Simulation summary

Within PBEsol, rhombohedral Ti$_2$NbW$_3$N$_6$ (space group R3) is found to have a N(E) within ~0.4 eV of E$_F$ of 0.324 states/eV per atom, a polycrystalline shear modulus in the Voigt-Reuss-Hill approximation of 228.4 GPa, a Hill-averaged Young's modulus of 565.1 GPa, a C11 of 573.8 GPa, a C12 of 250.4 GPa and a C13 of 188.4 GPa.

Within r2SCAN+D3(BJ), As1 Br2 La2 (space group C2/m) is found to have a N(E) within ~0.4 eV of E$_F$ of 0.335 states/eV per atom and a highest Γ-point phonon frequency of the simulation cell of 195.3 cm-1.

Within r2SCAN+D3(BJ), pyrochlore Lu$_2$V$_2$O$_7$ (-2.4% uniaxial strain along [110]) is found to have a N(E) within ~0.4 eV of E$_F$ of 0.207 states/eV per atom, a spin polarization near E$_F$ of 99.95 %, a maximum spin magnetic moment on a single atom of 0.879 Bohr magnetons, a strain energy per atom of 5.225 meV atom⁻¹ and a uniaxial stress (tension positive) of -6.506 GPa. In experiments on unstrained Lu2V2O7 (Fd-3m), the ordered moment is 0.97 μB (powder, for V, 5 K, SQUID saturation moment per V).

orthorhombic Ba$_6$SrCa$_2$Zn$_3$ (space group Cmm2) (+3% biaxial strain in the (001) plane) was studied in PBEsol, where its N(E) within ~0.4 eV of E$_F$ equals 1.201 states/eV per atom and its ⟨σ$_∥$⟩ (tension positive) equals 0.890 GPa.

Within PBEsol, HfZr5Rh4Cu2 (space group I4mm) is found to have a N(E) within ~0.4 eV of E$_F$ of 0.832 states/eV per atom, a polycrystalline shear modulus in the Voigt-Reuss-Hill approximation of 42.05 GPa, a Hill-averaged Young's modulus of 116.2 GPa, a highest Γ-point phonon frequency of the simulation cell of 213.6 cm-1, an enthalpy of mixing ΔH$_{mix}$ from the P4/mmm end members Hf$_3$Rh$_2$Cu and Zr$_3$Rh$_2$Cu of 2.686 meV atom⁻¹ and a Hill-averaged Poisson ratio of 0.382.

Within r2SCAN+SOC, tetragonal Cs$_2$RuBr$_2$Cl$_4$ (space group I4/mmm) is found to have a N(E) within ~0.4 eV of E$_F$ of 0.352 states/eV per atom, a maximum spin magnetic moment on a single atom of 1.500 Bohr magnetons and a largest magnitude of the atomic orbital moment μ$_L$ of 0.315 Bohr magnetons.

Mn4Al4SiGe3 (space group I4mm) was studied in PBEsol, where its N(E) within ~0.4 eV of E$_F$ equals 0.538 states/eV per atom, its spin polarization near E$_F$ equals -42.40 %, its polycrystalline shear modulus in the Voigt-Reuss-Hill approximation equals 68.00 GPa, its Hill-averaged Young's modulus equals 175.8 GPa, its highest Γ-point phonon frequency of the simulation cell equals 381.6 cm-1 and its maximum spin magnetic moment on a single atom equals 1.664 Bohr magnetons.

Within r2SCAN, monoclinic La$_3$Y$_3$Bi$_3$Te$_2$Se (space group Cm) is found to have a N(E) within ~0.4 eV of E$_F$ of 0.469 states/eV per atom.

antiperovskite Co$_3$MgC (space group Pm$\bar{3}$m) was studied in rVV10, where its N(E) within ~0.4 eV of E$_F$ equals 0.882 states/eV per atom, its spin polarization near E$_F$ equals -24.28 % and its maximum spin magnetic moment on a single atom equals 0.407 Bohr magnetons.

Within LDA, orthorhombic ordered Ta$_{1.5}$Nb$_{2.5}$Pt (space group Amm2) is found to have a N(E) within ~0.4 eV of E$_F$ of 1.043 states/eV per atom.

Within HSE06, tetragonal ordered CdSn$_{0.5}$Ge$_{0.5}$As$_2$ (space group I$\bar{4}$2m) is found to have a N(E) within ~0.4 eV of E$_F$ of 0.057 states/eV per atom.

monoclinic Ca$_4$La$_3$YZn$_4$ (space group Cm) was studied in vdW-DF3-opt2, where its N(E) within ~0.4 eV of E$_F$ equals 1.028 states/eV per atom.

Within r2SCAN, LuWO4 (space group P2/c) is found to have a N(E) within ~0.4 eV of E$_F$ of 0.383 states/eV per atom.

Within r2SCAN, tetragonal AgCuAl$_4$ (space group P4/mcc) (on the lattice of IrCuAl4) is found to have a N(E) within ~0.4 eV of E$_F$ of 0.321 states/eV per atom.

Within GFN1-xTB (tight binding), rhombohedral Nb$_3$WS$_8$ (space group R$\bar{3}$m) is found to have a N(E) within ~0.4 eV of E$_F$ of 0.778 states/eV per atom, a C11 of 95.86 GPa, a C12 of 13.21 GPa, a C13 of 18.10 GPa, a C33 of 119.5 GPa and a C44 of -9.22 GPa.

Within PBEsol, AuAgIn3Sn (space group Pmm2) is found to have a N(E) within ~0.4 eV of E$_F$ of 0.365 states/eV per atom and a highest Γ-point phonon frequency of the simulation cell of 151.4 cm-1.

Pb4S3SeTe4 (space group P3m1) was studied in LDA, where its N(E) within ~0.4 eV of E$_F$ equals 0.842 states/eV per atom.

Within r2SCAN, hexagonal ordered Ta$_{0.5}$Nb$_{0.5}$N (space group P$\bar{6}$2m) is found to have a N(E) within ~0.4 eV of E$_F$ of 0.069 states/eV per atom.

Within HSE12s, orthorhombic LaCo$_2$Sb$_2$ (space group Fmmm) (remark: doubtful: it relaxed to a cell whose proportions differ from the given one's by over 8%) is found to have a N(E) within ~0.4 eV of E$_F$ of 0.319 states/eV per atom, a spin polarization near E$_F$ of 4.71 % and a maximum spin magnetic moment on a single atom of 2.030 Bohr magnetons.

tetragonal Pt$_2$CuAl (space group P4/mbm) (on the lattice of Pt2PdAl) was studied in PBEsol, where its N(E) within ~0.4 eV of E$_F$ equals 0.394 states/eV per atom.

orthorhombic Cs$_2$HgBr (space group Cmcm) was studied in AM05, where its N(E) within ~0.4 eV of E$_F$ equals 0.427 states/eV per atom.

Within r2SCAN, Pt2Pd (space group Fmmm) is found to have a N(E) within ~0.4 eV of E$_F$ of 1.501 states/eV per atom.

monoclinic Ga$_4$Al$_2$N$_4$SbP (space group Cm) (+3% biaxial strain in the (100) plane, other dimensions held) was studied in HSE06, where its N(E) within ~0.4 eV of E$_F$ equals 0.050 states/eV per atom, its strain energy per atom equals 26.30 meV atom⁻¹ and its ⟨σ$_∥$⟩ (tension positive) equals 8.972 GPa.

La6P4TeSe (space group C2/m) was studied in LDA, where its N(E) within ~0.4 eV of E$_F$ equals 0.302 states/eV per atom and its enthalpy of mixing ΔH$_{mix}$ from the Immm end members La$_3$P$_2$Te and La$_3$P$_2$Se equals 2.006 meV atom⁻¹.

Within r2SCAN, Pt3Te2Se4 (space group Cm) is found to have a N(E) within ~0.4 eV of E$_F$ of 0.291 states/eV per atom.

V4Mn5Os (space group Cmmm) was studied in r2SCAN (remark: doubtful), where its N(E) within ~0.4 eV of E$_F$ equals 0.665 states/eV per atom, its spin polarization near E$_F$ equals -20.05 %, its highest Γ-point phonon frequency of the simulation cell equals 296.6 cm-1, its maximum spin magnetic moment on a single atom equals 3.449 Bohr magnetons and its enthalpy of mixing ΔH$_{mix}$ from the I4/mmm end members V$_2$Mn$_3$ and V$_2$Os$_3$ equals -190.4 meV atom⁻¹.

Within PBEsol, W3Ta (space group R-3m) is found to have a N(E) within ~0.4 eV of E$_F$ of 0.396 states/eV per atom and a highest Γ-point phonon frequency of the simulation cell of 205.6 cm-1.

Within TM, TaNbW10 (space group P-1) is found to have a N(E) within ~0.4 eV of E$_F$ of 0.385 states/eV per atom.

Within optB88-vdW, orthorhombic LaLuAg$_2$O$_2$ (space group Imma) is found to have a N(E) within ~0.4 eV of E$_F$ of 0.241 states/eV per atom.

cubic Ru$_4$NiPd$_3$P$_4$ (space group P$\bar{4}$3m) was studied in LAK (remark: doubtful), where its N(E) within ~0.4 eV of E$_F$ equals 0.488 states/eV per atom.

rhombohedral Lu$_6$TaO$_{12}$ (space group R$\bar{3}$) was studied in optB88-vdW (remark: doubtful: the average over energy may be far from the value at the Fermi level itself, and can even change the other way), where its N(E) within ~0.4 eV of E$_F$ equals 0.523 states/eV per atom.

Within rVV10, orthorhombic ordered Hf$_{0.25}$Zr$_{0.75}$Pd$_2$ (space group Immm) is found to have a N(E) within ~0.4 eV of E$_F$ of 0.559 states/eV per atom.